Simulation summary

bcc Au | PET-MAD-S 1.6 (machine-learned potential) | elastic tensor component C11 107.0 GPa | elastic tensor component C12 124.8 GPa | elastic tensor component C44 51.37 GPa
Mg2Cd3Hg3S8 in P222 | r2SCAN | crystal density 5.178 g cm⁻³ | average nearest-neighbor distance 2.491 Å | length of lattice vector a 5.821 Å | b-axis lattice constant 5.860 Å | c-axis length 11.70 Å | S-site bond length averaged over the 4 nearest neighbours 2.531 Å
alpha-quartz SiO2 in P3221, -1.2% biaxial strain in the (0001) plane | PBEsol+D3(BJ) | calculated energy band gap 5.85 eV [observed: unstrained SiO2 (quartz, P3121): band gap 9.0 eV (approximate)]
HfSn3Se8 in P-3m1, -3.6% biaxial strain parallel to (0001), zero out-of-plane strain | PET-OMat-S+D3(BJ) (machine-learned potential) | E(ε) − E(0) 30.83 meV atom⁻¹ | average of the two in-plane principal stresses (tension taken as positive) -5.733 GPa
MgZnO2 in R-3m, -0.75% axial strain in the [0001] direction | PBE+U+D3(BJ)-ATM | static k value 16.2
Pb2TiZrO6 in P4/mmm | MACE-MPA-0 (machine-learned potential) | V/N 13.8 Å3/atom
Li6F5Br in P2/m, P = 2 GPa | GLLB-SC | calculated lowest direct band-gap energy E_dir 6.254 eV
WMo3Se4Te4 in P3m1 | HSE06 | calculated lowest direct band-gap energy E_dir 1.242 eV
pyrite-type CuSe2 | vdW-DF-cx | calculated energy band gap 0.00 eV [observed: band gap 0 eV (a metal, no gap)]
WAl2B2 in Imm2 | PBEsol | formation energy per atom 0.12 eV/atom
BaSrZr2O6 in Amm2 | PBEsol | V/N 14.4 Å3/atom
Bi2Sb2P3I3 in Cm, -0.5% (001) biaxial strain | PBE+D3(BJ) | calculated energy band gap 0.00 eV
Rb2WBr6 in Fm-3m | WC+SOC | density of states N(E) averaged over approximately EF ± 0.2 eV 1.017 states/eV per atom
RuTaO4 in Cmmm | MACE-MPA-0 (machine-learned potential) | Hill shear modulus 62.00 GPa | E_Hill 168.6 GPa | isotropic Poisson ratio (VRH) 0.359 | polycrystalline longitudinal sound velocity 5.854 km/s | aggregate shear-wave velocity VS 2.743 km/s | θD from elastic constants 405.9 K
MoSSe, isolated sheet, +3.6% uniaxial strain along the shortest lattice vector | HSE06 (remark: doubtful) | E_vac − E_CBM 3.90 eV
GeSi2N4 in Pm, +1.5% (001) biaxial strain | GFN1-xTB (tight binding) | calculated energy band gap 3.64 eV
SiGe in P3m1, -0.75% biaxial strain in the (0001) plane | PET-OMAD-S (machine-learned potential) | V/N 21.0 Å3/atom
CaPbHfTiO6 in P-421m | SCAN | directionally averaged hole effective mass (harmonic mean) 1.518 m0
SrSnBi2 in I4/mmm | BLYP (remark: doubtful: it relaxed to a cell whose proportions differ from the given one's by over 8%) | V/N 37.6 Å3/atom
EuPd3P in P4/nmm | PBE+U | maximum local spin moment 6.710 μ_B
Mn2SSe in P3m1, with the lattice vectors of Zn2SSe | PBE | density of states N(E) averaged over approximately EF ± 0.2 eV 0.753 states/eV per atom | mean carrier speed at the Fermi energy 2.083 10⁵ m/s | electron spin polarization in an energy window around EF -44.91 % | maximum local spin moment 4.133 μ_B
Mo2Se3Te in P3m1, +0.5% (0001) biaxial strain | PBE0@PBE | calculated lowest direct band-gap energy E_dir 2.300 eV [observed: Mo2Se3Te (alloy, P63/mmc): optical gap 1.42 eV (1 layer, photoluminescence peak)]
wurtzite ZnTe in P63mc, +3% (0001) biaxial strain | PBE+D3(BJ) | E(ε) − E(0) 13.68 meV atom⁻¹ | average of the two in-plane principal stresses (tension taken as positive) 2.857 GPa
Sr6CGeO2 in Imm2 | BLYP+D3(BJ) | electron effective mass m* 0.26 m0
CdHgSe2 in Pmn21 | PBEsol | V/N 28.7 Å3/atom
15R-SiC | GFN1-xTB (tight binding) | directionally averaged hole effective mass (harmonic mean) 1.035 m0 [observed: SiC (4H, P63mc): hole mass 1 m_e (density-of-states)]
ScNbSn4 in I422 | optB88-vdW | density of states N(E) averaged over approximately EF ± 0.2 eV 0.726 states/eV per atom
NbTa in P4/mmm | TPSS | V/N 18.4 Å3/atom
HfZr in P-6m2, at 4.5 GPa | PBE | relative change in volume ΔV/V0 -4.078 %
ZrWC2 in P-6m2, -1.2% (0001) biaxial strain | r2SCAN | density of states N(E) averaged over approximately EF ± 0.2 eV 0.586 states/eV per atom | mean carrier speed at the Fermi energy 3.137 10⁵ m/s | E(ε) − E(0) 6.692 meV atom⁻¹ | average of the two in-plane principal stresses (tension taken as positive) -7.519 GPa
PtNiGe2 in Pmc21, -2% axial strain in the [001] direction | PBE | longest center-to-vertex distance in the Pt coordination polyhedron 2.973 Å | mean lateral strain ε_lat 0.797 %
GeSi3C3Sn in P3m1, P = 3 GPa | GFN1-xTB (tight binding) | V/N 13.6 Å3/atom